When MgB2S4 (I4/m) is calculated with DFT (LDA), the theoretical VBM–CBM gap is 1.90 eV.
When ZnS (P63mc) (+3% isotropic strain within the (0001) plane) is calculated with PBEsol0, the theoretical VBM–CBM gap is 3.55 eV. When unstrained ZnS (β, F-43m) is measured, the band gap is 3.6 eV (0 K).
When LiVO3 (Cm) is calculated with B3PW91, the theoretical VBM–CBM gap is 4.53 eV. Experiment gives LiVO3 (C2/c) a band gap of 3.1 eV (powder, 295 K, diffuse reflectance).
When In5AlN3P3 (P3m1) is calculated with HSE12s, the theoretical VBM–CBM gap is 0.00 eV.
When AlBP2 (P3m1) (+1% [11-20] uniaxial strain) is calculated with SCAN0, the theoretical VBM–CBM gap is 2.00 eV.
When α-SrSiO3 (C2/c) (+1.2% isotropic strain within the (001) plane) is calculated with OFR2, the theoretical VBM–CBM gap is 4.63 eV.
We ran B1WC on 2H-SiC (P63mc) (+0.8% uniaxial strain along [1-100]) and found that its theoretical VBM–CBM gap is 3.18 eV. Measurements on unstrained SiC (2H, P63mc) find a band gap of 3.2 eV.
We ran DD-RSH-CAM on Sb4O2S2TeSe (Cm) (+1% [010] uniaxial strain) and found that its theoretical VBM–CBM gap is 1.36 eV.
We ran DFT-HSE06 on Cu5In (P2/m) and found that its theoretical VBM–CBM gap is 0.00 eV.
When AgCu3O2 (P2) is calculated with DFT-HSE06, the theoretical VBM–CBM gap is 1.71 eV.
When PbRuF6 (R-3) is calculated with DFT-r2SCAN (remark: doubtful: the run may have ended in a false, metastable or unconverged electronic or spin state), the theoretical VBM–CBM gap is 0.00 eV.
When Ti2TaMo3 (P4mm) is calculated with HSEsol, the theoretical VBM–CBM gap is 0.00 eV.
When NbZrCGe (P-6m2) is calculated with HSE12s, the theoretical VBM–CBM gap is 0.00 eV.
We ran DFT-HSE06 on Sc2PdCuAl4 (Amm2) (constrained to the Y2PdCuAl4 lattice) and found that its theoretical VBM–CBM gap is 0.00 eV.
When InAl3Sb4 (Pmm2) (+0.8% [100] uniaxial strain) is calculated with PBE0, the theoretical VBM–CBM gap is 2.10 eV.
We ran DFT-HSE06 on Heusler ScNi2Sn and found that its theoretical VBM–CBM gap is 0.00 eV.
We ran DFT-HSE06 on BeCuAgGeSe4 (I-4) and found that its theoretical VBM–CBM gap is 0.81 eV.
We ran WC on LuAu4 (I4/mmm) and found that its theoretical VBM–CBM gap is 0.00 eV.
We ran PBEsol+DMFT on RuPt3 (I4/mmm) and found that its theoretical VBM–CBM gap is 0.00 eV.
We ran DFT-HSE06 on In2Al5P3As4 (R3m) and found that its theoretical VBM–CBM gap is 1.48 eV.
We ran DFT-HSE06 on MgZn2C3N6 (C2/m) and found that its theoretical VBM–CBM gap is 3.78 eV.
When GaAl3N4 (P-4m2) (-1% isotropic strain within the (100) plane) is calculated with ωB97X, the theoretical VBM–CBM gap is 9.63 eV. When Al0.75Ga0.25N (alloy, wurtzite, P63mc) is measured, the band gap is 5.25 eV (film, 300 K, deep-UV photoluminescence).
When CuGa3As2Te2 (P-4m2) (under biaxial strain of +1% in the (110) plane, other dimensions fixed) is calculated with GW (G0W0 from r2SCAN), the theoretical VBM–CBM gap is 0.56 eV.
When MnRhPtAl (F-43m) is calculated with r2SCAN+rVV10, the theoretical VBM–CBM gap is 0.00 eV.